1. ZnInGa6 (Pmm2): DFT (r2SCAN) volume 21 Å³/atom
2. Ag₂Co₃P₄O₁₄ (P1̄): r²SCAN+U volume 11 Å³/atom [experiment: volume = 11.50 Å³/atom (diffraction)]